compound  symmetry  system  measured  method  remark  result
rhombohedral RbMg2BO3F2  R32  -  -  PBE  -  mean atomic volume 17.9 Å³/atom
Ba2YNbO6  P4/mmm  -  Ba2YNbO6 (Fm-3m): density 6.11 g/cm³  PBEsol  -  ρ 6.135 g/cc; ⟨dNN⟩ 2.207 Å; lattice parameter a 5.949 Å; unit-cell parameter c 4.226 Å; mean distance d_avg of the 6 nearest atoms from the Nb site 2.009 Å
hexagonal Li3Bi  P63/mmc  -  Li3Bi (Fm-3m): band gap 0.7 eV (thermal gap)  revPBE+D3(BJ)  -  computed bandgap 0.22 eV
orthorhombic GaB2N3  Imm2  (001) plane strained biaxially by -0.8%  -  PBEsol  -  lattice parameter a 2.702 Å; unit cell dimension b 8.166 Å; unit-cell parameter c 3.984 Å; ρ 5.038 g/cc; ⟨dNN⟩ 1.615 Å; shortest N–neighbor distance in the first coordination shell 1.553 Å
CdZn3Te4  Cm  -0.75% biaxial strain in the (001) plane  -  RPBE  -  hole effective mass (harmonic mean over directions) 0.184 m_0; strain energy Es 0.787 meV/atom; avg. in-plane stress (+ = tension) -0.474 GPa
HfSSe  C2/m  +1.5% shear strain between [010] and [001]  -  optB88-vdW  without LO-TO splitting  ω_max(Γ) 307 cm^-1
orthorhombic Pb4S3Se  Cmmm  -  -  PBE  -  formation energy -0.56 eV/atom
Pb2ZrTiO6  P4/mmm  -  -  SevenNet-0+D3(BJ) (machine-learned potential)  -  mean atomic volume 13.6 Å³/atom
L10 MnNi  P4/mmm  under 3 GPa pressure  MnNi (P4/mmm) at ambient pressure: a = 2.61, c = 3.49 Å (diffraction)  PBE  doubtful: the run may have ended in a false, metastable or unconverged electronic or spin state  lattice parameter a 2.524 Å; unit-cell parameter c 3.588 Å; ρ 8.255 g/cc; ⟨dNN⟩ 2.524 Å; shortest Mn–neighbor distance in the first coordination shell 2.524 Å; longest Mn bond length in the first coordination shell 2.531 Å
Al7PAs5Sb  Cm  on the lattice of Ga7PAs5Sb  -  HSE03  -  computed lowest direct band-gap energy E_dir 1.330 eV
trigonal MgZnO2  P3m1  -  MgZnO2 (alloy, P63mc): band gap 4.5 eV (film)  LAK  -  computed lowest direct band-gap energy E_dir 2.159 eV
orthorhombic In5AsSb4  Imm2  -  -  PBE  -  formation energy -0.14 eV/atom